Calculated properties

formula & symmetry & method & volume [Å^3/atom] & expt. \\
\hline
FeNi & R-3m & SevenNet-0 (machine-learned potential) & 11 & FeNi (P4/mmm): volume = 11.49 Å³/atom (diffraction) \\